{"compound": "WC-type ZrTe", "method": "r2SCAN meta-GGA", "volume per atom [A^3/atom]": 24.3, "measured": "volume = 23.68 Å³/atom (diffraction)"}
{"compound": "Rb2MnCl4", "space_group": "I4/mmm", "method": "r2SCAN meta-GGA", "volume per atom [A^3/atom]": 29.5, "measured": "volume = 29.40 Å³/atom (diffraction)"}